| formula | space group | case | observed | functional | remark | result |
|---|---|---|---|---|---|---|
| ZrPtSi | No. 216 | (110) surface, film thickness 6.5 Å | - | PBE | - | surface energy 1.96 J/m² |
| Ni2AlIn5 | P2/m | - | - | PBE | - | mean distance from Al to its 3 nearest neighbours 3.113 Å; mean distance from In to its 3 nearest neighbours 2.749 Å |
| ScInO3 | No. 148 | - | - | MACE-MPA-0 (machine-learned potential) | - | formation energy -2.69 eV per atom |
| Bi3SbSeTe5 | No. 8 | 2D sheet, N = 2 layers | - | r2SCAN+D3(BJ) | doubtful | electron affinity 4.23 eV |
| GeTiO3 | No. 148 | - | - | LDA | - | formation energy -2.55 eV per atom |
| PdNi3 | No. 47 | (110) surface, film thickness 4.1 Å | - | WC | doubtful: it includes the strain energy of another functional's geometry | surface energy 2.27 J/m² |
| Ga5PAs4 | No. 8 | V_As^0 (site 1 of 4), 30-atom supercell, elemental reference states | - | r2SCAN+D3(BJ) | doubtful: it includes the strain energy of another functional's geometry | formation energy 3.80 eV |
| Mg2SnO4 | No. 55 | (010) surface, film thickness 4.9 Å | - | PBE | - | electron affinity 3.40 eV |
| CuAu-ordered InGaSb2 | P-4m2 | - | - | revPBE | doubtful: it includes the strain energy of another functional's geometry | energy of mixing from InSb and GaSb in the F-43m structure 15.46 meV/atom |
| LiI | No. 186 | (10-10) surface, film thickness 4.0 Å | LiI (P63mc): optical gap 6.12 eV (film, exciton spectrum) | TPSS | - | calculated smallest direct gap 5.099 eV |
| AgCu2Sn2 | No. 12 | - | - | PBEsol | - | calculated band gap 0.00 eV |
| NaScHgCd | No. 99 | (110) surface, film thickness 9.8 Å | - | PBEsol | - | work function 3.45 eV |
| AgAu2In | No. 22 | - | - | LDA | - | density of states within about 0.4 eV of the Fermi level 0.276 states/eV per atom |
| Y5In3O12 | No. 1 | - | - | PBEsol | - | formation energy -2.84 eV per atom |
| AgInS2 | P3m1 | Ti substituting for In, 1 in 9 | - | PBEsol | - | density of states within about 0.4 eV of the Fermi level 0.251 states/eV per atom; spin polarisation near the Fermi level 8.54 %; net spin moment of the cell 0.373 μB; largest spin moment on one atom 0.189 μB |
| geversite (PtSb2) | - | - | - | PBE | - | density of states within about 0.4 eV of the Fermi level 0.205 states/eV per atom |
| AuSn2 | Pbca | - | formation enthalpy -42.5 kJ/mol (by solution calorimetry) | vdW-DF-cx | doubtful: it includes the strain energy of another functional's geometry | formation energy -0.11 eV per atom |
| TaMoSSe3 | P3m1 | Sb substituting for S, 1 in 4 | - | optB88-vdW | - | density of states within about 0.4 eV of the Fermi level 0.382 states/eV per atom |
| Cu2STe | No. 99 | - | - | r2SCAN | - | calculated band gap 0.00 eV |
| TiWCu | No. 156 | W_Ti^0, 27 atoms/cell | - | r2SCAN | - | density of states within about 0.4 eV of the Fermi level 0.903 states/eV per atom |
| NaMgAs | No. 129 | (001) surface, film thickness 21.6 Å | - | PBE | - | surface energy 0.26 J/m² |
| WMoO6 | No. 31 | - | - | rev-vdW-DF2 | - | electron effective mass 0.77 electron masses |
| Hg2ZnS2Se | P3m1 | - | - | r2SCAN+D3(BJ)-ATM | doubtful: it includes the strain energy of another functional's geometry | formation energy -0.43 eV per atom |
| Te | - | (10-11)-oriented film, ~15 Å thick | - | PBE | - | calculated band gap 0.00 eV |
| Nb2W2S5TeSe2 | No. 6 | - | - | PET-OMat-S (machine-learned potential) | doubtful: it includes the strain energy of another functional's geometry | formation energy -0.75 eV per atom |
| WGe | No. 198 | (001) surface, film thickness 10.0 Å | - | PBEsol | - | work function 4.45 eV |
| Cu2WS2Se2 | No. 35 | 2D sheet, N = 2 layers | - | HSE06 | - | calculated smallest direct gap 2.287 eV |
| TiTa3C4 | No. 47 | Hf_Ta (site 2 of 2), sublattice concentration 1/12 | - | r2SCAN | - | substitution energy -0.78 eV |
| BiOI | No. 62 | - | - | PBEsol | - | hole mass (harmonic mean over directions) 0.742 m_e; highest zone-centre vibration of the computed cell 475.0 cm⁻¹ |
| rock-salt BaSe | Fm-3m | (001) surface, 10.0 Å film | - | r2SCAN+D3(BJ) | - | surface energy 0.43 J/m² |
| Mo2C | P-3m1 | (11-20) surface, 7.7 Å film | Mo2C (phase not stated): work function 4.74 eV | PBE | - | work function 4.01 eV |
| antiferrodistortive SrTiO3 | - | - | SrTiO3 (Pm-3m): electronic permittivity 6.1 (refractive index squared); SrTiO3 (cubic, Pm-3m): refractive index 2.4082 (at 589 nm) | PBE | - | mean electronic relative permittivity 6.231; long-wavelength refractive index (mean over directions) 2.496 |